Simulation summary

Crystal, Symmetry, System, Method, Remark, Result, expt.
ordered Cd0.5Zn0.5Te, "P3m1, trigonal", "substitutional Sb on the Cd site (site 3 of 3), 1/12 substitution", PBE+D3, "doubtful: the moment doesn't fit the electron count, so bands are partly filled on this k-mesh", calculated widest DOS gap near the Fermi level E_F 0.692 eV; calculated energy gap between occupied and unoccupied states 0.000 eV, -
CaCl2-type germanium dioxide, -, with -1% equibiaxial strain applied parallel to (100), DFT (LDA), -, calculated widest DOS gap near the Fermi level E_F 1.950 eV; calculated energy gap between occupied and unoccupied states 1.950 eV, "unstrained GeO2 (rutile, P42/mnm): band gap = 4.68 eV"
fluorite calcium fluoride, -, "substitutional O on the F site, 1/32 substitution", r²SCAN0+D4, -, calculated widest DOS gap near the Fermi level E_F 7.369 eV; calculated energy gap between occupied and unoccupied states 0.000 eV; total magnetization of the cell 1 μB; maximum spin magnetic moment on a single atom 0.911 μB, undoped CaF2 (Fm-3m): band gap = 12.0 eV
ordered AlAs0.5Sb0.5, "R3m, rhombohedral", "substitutional P on the Sb site, 1/7 substitution", DFT-PBEsol, -, calculated widest DOS gap near the Fermi level E_F 0.723 eV; calculated energy gap between occupied and unoccupied states 0.723 eV, -
tungsten disulfide, "P63/mmc, hexagonal", "substitutional Bi on the S site, 1/16 substitution", DFT (LDA), "doubtful: the moment doesn't fit the electron count, so bands are partly filled on this k-mesh", calculated widest DOS gap near the Fermi level E_F 0.659 eV; calculated energy gap between occupied and unoccupied states 0.000 eV, "undoped WS2 (2H, P63/mmc): band gap = 1.35 eV"
GaAlNP, "P3m1, trigonal", "substitutional Pb on the Ga site, 25% Pb-doped", DFT-PBE, -, calculated widest DOS gap near the Fermi level E_F 0.912 eV; calculated energy gap between occupied and unoccupied states 0.000 eV, -
wurtzite AlN, P63mc, "S substituting for N, 1 in 18", rSCAN, -, calculated widest DOS gap near the Fermi level E_F 4.553 eV; calculated energy gap between occupied and unoccupied states 0.000 eV, "undoped AlN (2H, P63mc): band gap = 6.2 eV (300 K)"
InAlCTe, "R3m, rhombohedral", "substitutional As on the Te site, 14.3% As-doped", BLYP, -, calculated widest DOS gap near the Fermi level E_F 0.722 eV; calculated energy gap between occupied and unoccupied states 0.000 eV, -
IGZO, "R3m, rhombohedral", -, HSE06@PBE, -, calculated widest DOS gap near the Fermi level E_F 3.067 eV; calculated energy gap between occupied and unoccupied states 3.067 eV, InGaZnO4 (R-3m): band gap = 3.5 eV (single crystal)
PbCdSSe, "R3m, rhombohedral", -, hybrid DFT (HSE06), -, calculated widest DOS gap near the Fermi level E_F 1.820 eV; calculated energy gap between occupied and unoccupied states 1.820 eV, -
Ba3Sr2Ta2Nb2O15, "P3m1, trigonal", "neutral interstitial Nb, 24-site supercell", DFT (r2SCAN), -, calculated widest DOS gap near the Fermi level E_F 1.687 eV; calculated energy gap between occupied and unoccupied states 0.000 eV, -
magnesium sulfide, "P3m1, trigonal", "neutral S on the Mg site (site 7 of 8), 64-site supercell", optB86b-vdW, -, calculated widest DOS gap near the Fermi level E_F 0.965 eV; calculated energy gap between occupied and unoccupied states 0.965 eV, -
ordered MgGa0.5Al1.5O4, "R-3m, rhombohedral", "neutral O-site vacancy (next to 3 Al and 1 Mg), 28-site supercell", DFT (r2SCAN), -, calculated widest DOS gap near the Fermi level E_F 2.680 eV; calculated energy gap between occupied and unoccupied states 2.680 eV, -
pyrochlore Y2Ge2O7, Fd-3m, "Bi substituting for Ge, 1 in 8", DFT-PBEsol, -, calculated widest DOS gap near the Fermi level E_F 1.317 eV; calculated energy gap between occupied and unoccupied states 0.000 eV, -
MgZn5O6, P-3m1, "Al substituting for Zn (site 3 of 3), 6.67% Al", DFT-PBE, -, calculated widest DOS gap near the Fermi level E_F 1.153 eV; calculated energy gap between occupied and unoccupied states 0.000 eV, -
Li6MgCl8 Suzuki phase, -, "neutral Cl-site vacancy (5-fold site), 30-site supercell", HSE03, -, calculated widest DOS gap near the Fermi level E_F 4.088 eV; calculated energy gap between occupied and unoccupied states 0.912 eV; total magnetization of the cell 1 μB; maximum spin magnetic moment on a single atom 0.056 μB, -
ordered In0.625Al0.375P0.875As0.125, "Cm, monoclinic", "substitutional Pb on the In site (site 1 of 4), 20% Pb-doped", mBJ, "doubtful: the moment doesn't fit the electron count, so bands are partly filled on this k-mesh", calculated widest DOS gap near the Fermi level E_F 0.652 eV; calculated energy gap between occupied and unoccupied states 0.000 eV, -
Ba2AlTaO6, Fm-3m, "neutral Ta vacancy, 40-atom cell", HSE06+D3(BJ)-ATM, -, calculated widest DOS gap near the Fermi level E_F 4.452 eV; calculated energy gap between occupied and unoccupied states 0.000 eV; total magnetization of the cell 5 μB; maximum spin magnetic moment on a single atom 0.536 μB, -
Ge2SiN4, "R3m, rhombohedral", -, MS2, -, calculated widest DOS gap near the Fermi level E_F 2.304 eV; calculated energy gap between occupied and unoccupied states 2.304 eV, -
ordered Si0.625Ge0.375, "P-43m, cubic", "substitutional As on the Si site (next to 4 Si), 1/40 substitution", DFT (r2SCAN), -, calculated widest DOS gap near the Fermi level E_F 0.742 eV; calculated energy gap between occupied and unoccupied states 0.000 eV, -
ordered Si2.5Ge0.5N4, "Pm, monoclinic", "neutral interstitial Ge, 28-site supercell", HSE06@PBE, -, calculated widest DOS gap near the Fermi level E_F 2.847 eV; calculated energy gap between occupied and unoccupied states 1.455 eV, -
La3YO6, "Cm, monoclinic", "neutral Y on the La site (site 2 of 3), 30-site supercell", hybrid DFT (HSE06), -, calculated widest DOS gap near the Fermi level E_F 5.374 eV; calculated energy gap between occupied and unoccupied states 5.374 eV, -
YScInN3, P3m1, "neutral Y vacancy, 24-atom cell", DFT-PBE, -, calculated widest DOS gap near the Fermi level E_F 1.548 eV; calculated energy gap between occupied and unoccupied states 0.000 eV, -
ordered Ga0.8Al0.2As, "I-4, tetragonal", "neutral As-site vacancy (next to 4 Ga), 40-site supercell", AM05, -, calculated widest DOS gap near the Fermi level E_F 0.608 eV; calculated energy gap between occupied and unoccupied states 0.000 eV, "Ga0.8Al0.2As (alloy, F-43m): band gap = 1.76 eV (film, low temperature, -400 mV bias, photocurrent onset)"